Calculated properties

crystal  symmetry  system  theory  remark  result  measured
downeyite (SeO2)  -  -  vdW-DF2  -  length of lattice vector a 8.643 Å; c-axis lattice parameter 5.311 Å  a = 8.35, c = 5.05 Å (tetragonal)
Mg2Si  Fm-3m  using the r²SCAN-relaxed structure  G₀W₀@PBE  -  calculated Eg (direct) 2.42 eV  smallest direct gap = 2.27 eV (antifluorite, E0 transition at k = 0, tentative assignment, electroreflectance)
YBCO (Ba2YCu3O7)  -  -  r2SCAN0  -  E_form -2.07 eV atom⁻¹  formation enthalpy = -2660 kJ/mol (solution calorimetry)
rock-salt TiN  Fm-3m  -  optB88-vdW  -  total magnetic moment per atom 0.00 μ_B/atom  -
Tl6SeI4  P4/mnc  -  revPBE  it relaxed far from the starting structure  E_form -0.64 eV atom⁻¹  formation enthalpy = -609.7 kJ/mol (298 K, EMF)
Sr2YbNbO6  P2_1/c  -  r2SCAN+D3  -  average volume per atom 13.7 Å3/atom  volume = 13.83 Å³/atom (295 K, diffraction)
CeMoO4Cl  Pc  r2SCAN+U relaxed structure  B3LYP  -  calculated E_gap 2.88 eV  -
B2 RhAl  Pm-3m  -  HSEsol  -  E_form -1.37 eV atom⁻¹  formation enthalpy = -212.7 kJ/mol (powder, direct synthesis calorimetry)
EuVO4  I4_1/amd  -  HSEsol  -  length of lattice vector a 7.179 Å; c-axis lattice parameter 6.290 Å  a = 7.241, c = 6.368 Å (zircon, 300 K, powder XRD)
mcconnellite (CuCrO2)  -  -  PBE+U, Reuss's bound, as under hydrostatic pressure  -  B0 146 GPa  bulk modulus = 156 GPa (3-layer polytype, powder, synchrotron XRD in diamond anvil cell)
Ga2SnGeS6  Fdd2  -  vdW-DF3-opt2  -  calculated E_gap 1.19 eV  -
rock-salt RbF  Fm-3m  -  HSE06  -  ωTO(Γ) 140 cm-1  zone-centre TO phonon = 156 cm⁻¹ (infrared reflectivity oscillator fit)
bcc Ta  -  -  AM05  -  B0 209 GPa  bulk modulus = 200 GPa (bcc)
NaCeP2Se6  P2_1/c  -  BEEF-vdW  -  total magnetic moment per atom 0.10 μ_B/atom  -
C40 VSi2  P6422  -  HSEsol  -  average volume per atom 12.2 Å3/atom  volume = 12.82 Å³/atom (diffraction)
C15 ScAl2  Fd-3m  -  r2SCAN+D3  -  E_form -0.54 eV atom⁻¹  formation enthalpy = -141.6 kJ/mol (reaction calorimetry)
GdSi  Pnma  -  revPBE  -  spin contribution to the Gd magnetic moment 7.05 Bohr magnetons  -
K2Ca(CO3)2  R-3m  -  r2SCAN, Reuss's bound, as under hydrostatic pressure  -  B0 48 GPa  bulk modulus = 46.9 GPa (single crystal, 295 K, single-crystal and powder synchrotron XRD in a diamond anvil cell)
B2 TiCo  Pm-3m  -  revPBE  -  E_form -0.39 eV atom⁻¹  formation enthalpy = -82.6 kJ/mol (298 K, direct synthesis calorimetry)
Na2Ti2Sb2O  I4/mmm  -  optB86b-vdW  -  average volume per atom 20.1 Å3/atom  volume = 20.40 Å³/atom (diffraction)
Li2EuGeS4  I-42m  -  PBE  -  E_form -1.24 eV atom⁻¹  -
EuF2  Fm-3m  -  AM05  -  total magnetic moment per atom 2.33 μ_B/atom  -
pyrite-type NiS2  Pa-3  -  vdW-DF3-opt2  -  isotropic shear modulus 48.7 GPa; polycrystalline Young's modulus E 127 GPa; polycrystalline Poisson's ratio ν 0.302; second-order elastic constant C11 159 GPa; second-order elastic constant C12 80.7 GPa; second-order elastic constant C13 80.7 GPa  -
rock-salt SrO  -  -  PBE+D3  -  E_form -2.86 eV atom⁻¹  formation enthalpy = -589.1 kJ/mol, or -3.053 eV/atom (298 K)